DFT results

crystal & symmetry & case & method & remark & result & experiment \\
\hline
monoclinic MoTe2 (molybdenum ditelluride) & P2_1/m & isolated sheet, 1 layer & DFT-r2SCAN & - & mean density of states in a window of roughly ±0.2 eV centred on E_F 0.224 states/eV per atom & - \\
SnSi3C4 & P3m1 & (11-20) surface, 6.4 Å film & DFT (LDA) & - & E_vac − E_VBM 5.38 eV & - \\
La2O2Se & P-3m1 & Ti substituting for La, 1 in 12 & DFT-PBEsol & - & substitutional energy 3.40 eV & - \\
rhombohedral PbSnSeTe & R3m & (11-20)-oriented surface, 6.6 Å film & DFT-PBEsol & - & surface formation energy 0.45 J m-2 & - \\
γ-Y2Si2O7 & P21/c & (010) surface, 16.2 Å film & DFT-PBEsol & - & surface formation energy 1.09 J m-2 & - \\
KBBF (KBe2BO3F2) & - & germanium-for-boron substitution (Ge_{B}), 1 in 4 & mBJ & - & net magnetic moment of the simulation cell (spin only) 1 μB; largest local magnetic moment (spin contribution) 0.503 μB & - \\
CaFe2P2 & I4/mmm & (101) surface, 10.7 Å film & DFT-r2SCAN & doubtful: it includes the strain energy of another functional's geometry & surface formation energy 1.86 J m-2 & - \\
orthorhombic cobalt ditelluride & Pnnm & (010)-oriented surface, 9.4 Å film & DFT-PBEsol & - & mean density of states in a window of roughly ±0.2 eV centred on E_F 0.767 states/eV per atom; near-E_F spin polarization -4.54 % & - \\
LiMg3 & Fm-3m & - & DFT-PBEsol & doubtful & atomic volume 21.3 Å³/atom & - \\
alpha-quartz GeO2 & P3121 & (0001) surface, 11.2 Å film & DFT-PBE & - & electron affinity 4.99 eV & - \\
tetragonal Co2SiO4 (cobalt orthosilicate) & I4_1/amd & gallium-for-silicon substitution (Ga_{Si}), 1 in 4 & DFT-PBE & - & mean density of states in a window of roughly ±0.4 eV centred on E_F 0.628 states/eV per atom; near-E_F spin polarization -91.05 %; net magnetic moment of the simulation cell (spin only) 25 μB; largest local magnetic moment (spin contribution) 2.566 μB & - \\
trigonal MoSeS (molybdenum sulfide selenide) & P-3m1 & under +3.6% of biaxial strain in the (0001) plane (on the ordered crystal's own axes) & r2SCANh & - & theoretical widest DOS gap near the Fermi level E_F 1.039 eV; theoretical E_LUMO − E_HOMO 1.039 eV & MoSeS (P3m1): optical gap = 1.68 eV (film, 1 layer, photoluminescence) \\
β-tin & - & (100)-oriented surface, 17.8 Å film & DFT-PBE & - & work function φ 4.03 eV & work function = 4.4 eV ((100) face) \\
β-gallium oxide & C2/m & (100)-oriented surface, 12.1 Å film & HSE06@PBE & - & E_vac − E_VBM 8.40 eV & - \\
wurtzite MgTe & P63mc & (10-10) surface, 8.0 Å film & r2SCAN+D3(BJ) & - & theoretical bandgap 3.04 eV & bulk MgTe (β, wurtzite, P63mc): band gap = 3.49 eV (direct) \\
Rh & - & (111) film, about 11 Å thick, with Ir for the outermost Rh & DFT-PBEsol & - & mean density of states in a window of roughly ±0.2 eV centred on E_F 1.319 states/eV per atom & - \\
bcc chromium & - & (111)-oriented surface, 6.5 Å film & WC & - & mean density of states in a window of roughly ±0.2 eV centred on E_F 1.313 states/eV per atom & - \\
orthorhombic MoPt2Si3 & Pmc2_1 & arsenic-for-silicon substitution (As_{Si}) (next to 1 Mo, 5 Pt and 2 Si), 1 in 12 & DFT-PBE & doubtful: it includes the strain energy of another functional's geometry & substitutional energy 1.05 eV & - \\
monoclinic ordered AlAs0.5P0.25Sb0.25 & Pm & - & GFN1-xTB (tight binding) & - & maximum zone-centre vibrational frequency of the computational cell 413.5 cm-1; enthalpy of mixing ΔH_mix from the Pmm2 end members Al4As3Sb and Al4P3Sb -10.73 meV/atom & - \\
orthorhombic zinc germanium nitride & Pna2_1 & (100)-oriented surface, 10.9 Å film & DFT-PBEsol & - & surface formation energy 1.76 J m-2 & - \\
Pb2TiSnO6 & Amm2 & (010) surface, 4.0 Å film & DFT (LDA) & doubtful: it includes the strain energy of another functional's geometry & surface formation energy 0.94 J m-2 & - \\
monoclinic ordered Hg0.2Zn0.8Te & Cm & neutral zinc monovacancy (V_{Zn}) (site 4 of 4), 30-atom cell & DFT-PBE & doubtful & net magnetic moment of the simulation cell (spin only) 0.392 μB; largest local magnetic moment (spin contribution) 0.028 μB & - \\
MoSeTe & P63mc & - & PBE+D3(BJ) & - & atomic volume 21.8 Å³/atom & - \\
monoclinic ordered Sn0.5Ge0.5SSe & Pm & isolated sheet, 3 layers & PBE0@PBE & - & theoretical bandgap 1.36 eV & - \\
orthorhombic PtGe2 (platinum digermanide) & Pnnm & (010)-oriented surface, 15.5 Å film & AM05 & - & mean density of states in a window of roughly ±0.2 eV centred on E_F 0.442 states/eV per atom & - \\
monoclinic ordered Cd0.8Zn0.2S0.4Te0.6 & Cm & neutral sulfur-on-tellurium antisite defect (S_{Te}) (next to 3 Cd and 1 Zn), 30-atom cell, from the pure elements & MACE-MPA-0 (machine-learned potential) & - & formation enthalpy -0.50 eV & - \\
TiMoN2 & P63/mmc & (11-20) surface, 7.2 Å film & DFT-PBE & - & mean density of states in a window of roughly ±0.2 eV centred on E_F 0.583 states/eV per atom & - \\
orthorhombic AlCu & Pmmn & (001)-oriented surface, 5.2 Å film & DFT-r2SCAN & - & mean density of states in a window of roughly ±0.2 eV centred on E_F 0.311 states/eV per atom & - \\
trigonal Ga2NP & P3m1 & neutral nitrogen monovacancy (V_{N}), 36-atom cell & DFT-PBEsol & - & mean radial shift ⟨Δr⟩ of the defect's first neighbours (negative if inward) -0.084 Å; greatest distance moved by any host atom 0.825 Å & - \\
trigonal ordered Mg0.5Cd0.5Te & P3m1 & - & DFT-r2SCAN & - & lattice parameter a 4.606 Å; unit-cell edge length c 7.523 Å; D_calc 4.709 g/cm^3; average nearest-neighbor distance ⟨d_NN⟩ 2.812 Å; mean nearest-neighbour (NN) distance of cadmium for a coordination number of 4 2.838 Å & - \\
monoclinic ordered SnS1.5Se0.5 & Cm & - & PBE+D3(BJ) & - & formation enthalpy -0.50 eV/atom & - \\
3R-molybdenum disulfide & - & isolated sheet, 5 layers & PBE+D2 & doubtful & electron affinity 4.20 eV & MoS2 (P63/mmc): electron affinity = 4 eV \\